When CaZn4Se4Te (Imm2) is calculated with PET-MAD-S 1.6 (machine-learned potential) (remark: without LO-TO splitting), the highest phonon wavenumber at q = 0 (without LO–TO splitting) is 282 cm⁻¹.

When PtLa2S (R-3m, no. 166) is calculated with PET-OMat-S (machine-learned potential) (remark: without LO-TO splitting), the highest phonon wavenumber at q = 0 (without LO–TO splitting) is 200 cm⁻¹.

When CTe2 (Pa-3, no. 205) is calculated with r2SCAN+D3(BJ) (remark: without LO-TO splitting), the highest phonon wavenumber at q = 0 (without LO–TO splitting) is 1116 cm⁻¹.

When RuTiCN (P-3m1, no. 164) is calculated with PET-MAD-S 1.6 (machine-learned potential) (remark: without LO-TO splitting), the highest phonon wavenumber at q = 0 (without LO–TO splitting) is 695 cm⁻¹.

We ran r²SCAN on PdSn2 (Fm-3m) (remark: without LO-TO splitting) and found that its highest phonon wavenumber at q = 0 (without LO–TO splitting) is 138 cm⁻¹.

When CrB-type NiB is calculated with r²SCAN (remark: without LO-TO splitting), the highest phonon wavenumber at q = 0 (without LO–TO splitting) is 796 cm⁻¹.

We ran GGA-PBEsol on BSiPN4 (R3) (+4.5% biaxial strain in the (10-10) plane, other dimensions held) (remark: without LO-TO splitting) and found that its highest phonon wavenumber at q = 0 (without LO–TO splitting) is 1179 cm⁻¹.

We ran GGA-PBEsol on InYF4 (C2/c, no. 15) (remark: without LO-TO splitting) and found that its highest phonon wavenumber at q = 0 (without LO–TO splitting) is 527 cm⁻¹.

When Li4SrSb2 (R-3m) (+3% shear strain between [1-100] and [0001]) is calculated with GGA-PBEsol (remark: without LO-TO splitting), the highest phonon wavenumber at q = 0 (without LO–TO splitting) is 395 cm⁻¹.

When In4PAsSb2 (R3m, no. 160) (at 0.5 GPa) is calculated with GGA-PBEsol (remark: without LO-TO splitting), the highest phonon wavenumber at q = 0 (without LO–TO splitting) is 294 cm⁻¹.

When Al2Ga3P3Sb2 (Imm2, no. 44) is calculated with r2SCAN+D3(BJ) (remark: without LO-TO splitting), the highest phonon wavenumber at q = 0 (without LO–TO splitting) is 427 cm⁻¹.

When Sb2O3 (P21/c, no. 14) (-3.6% (010) biaxial strain) is calculated with PET-OMat-S+D3(BJ) (machine-learned potential) (remark: without LO-TO splitting), the highest phonon wavenumber at q = 0 (without LO–TO splitting) is 625 cm⁻¹. Measurements on unstrained Sb2O3 (Pccn) find a highest zone-centre phonon of 683 cm⁻¹ (by Raman scattering).

When In4S2Te3Se (P1) is calculated with r²SCAN (remark: without LO-TO splitting), the highest phonon wavenumber at q = 0 (without LO–TO splitting) is 337 cm⁻¹.

We ran PET-OMat-S (machine-learned potential) on Zn4BeS3Te2 (R3m, no. 160) (+1% (10-10) biaxial strain) (remark: without LO-TO splitting) and found that its highest phonon wavenumber at q = 0 (without LO–TO splitting) is 478 cm⁻¹.

We ran r²SCAN on CrMo2W (F-43m, no. 216) (-2.25% equibiaxial strain in (001), other strain components zero) (remark: without LO-TO splitting) and found that its highest phonon wavenumber at q = 0 (without LO–TO splitting) is 291 cm⁻¹.

We ran PET-OMat-S (machine-learned potential) on Cu3ZnLa2 (Pmm2, no. 25) (remark: without LO-TO splitting) and found that its highest phonon wavenumber at q = 0 (without LO–TO splitting) is 181 cm⁻¹.

When B2Al4P5As (P3m1, no. 156) is calculated with CHGNet 0.3.0 (machine-learned potential) (remark: without LO-TO splitting), the highest phonon wavenumber at q = 0 (without LO–TO splitting) is 673 cm⁻¹.

When AlGa4P5 (I-4, no. 82) is calculated with PET-OMAD-S (machine-learned potential) (remark: without LO-TO splitting), the highest phonon wavenumber at q = 0 (without LO–TO splitting) is 420 cm⁻¹.

When YNi3Au2 (P6/mmm) is calculated with HSE06 (remark: without LO-TO splitting), the highest phonon wavenumber at q = 0 (without LO–TO splitting) is 256 cm⁻¹.

When In4NP2Sb (P3m1, no. 156) is calculated with PET-OMat-S (machine-learned potential) (remark: without LO-TO splitting), the highest phonon wavenumber at q = 0 (without LO–TO splitting) is 476 cm⁻¹.

We ran PET-OMAD-S (machine-learned potential) on Ba4Zn2SbAsBi2 (Cm, no. 8) (lattice fixed to that of Sr4Zn2SbAsBi2) (remark: without LO-TO splitting) and found that its highest phonon wavenumber at q = 0 (without LO–TO splitting) is 206 cm⁻¹.

We ran GGA-PBEsol on Sn3AlLu2O6 (C2/m, no. 12) (remark: without LO-TO splitting) and found that its highest phonon wavenumber at q = 0 (without LO–TO splitting) is 579 cm⁻¹.

When chalcopyrite SnCdAs2 (I-42d, no. 122) (+0.8% (110) biaxial strain) is calculated with MACE-MPA-0+D3(BJ) (machine-learned potential) (remark: without LO-TO splitting), the highest phonon wavenumber at q = 0 (without LO–TO splitting) is 217 cm⁻¹.

We ran GGA-PBEsol on Al2KLiS4 (I-4, no. 82) (remark: without LO-TO splitting) and found that its highest phonon wavenumber at q = 0 (without LO–TO splitting) is 445 cm⁻¹.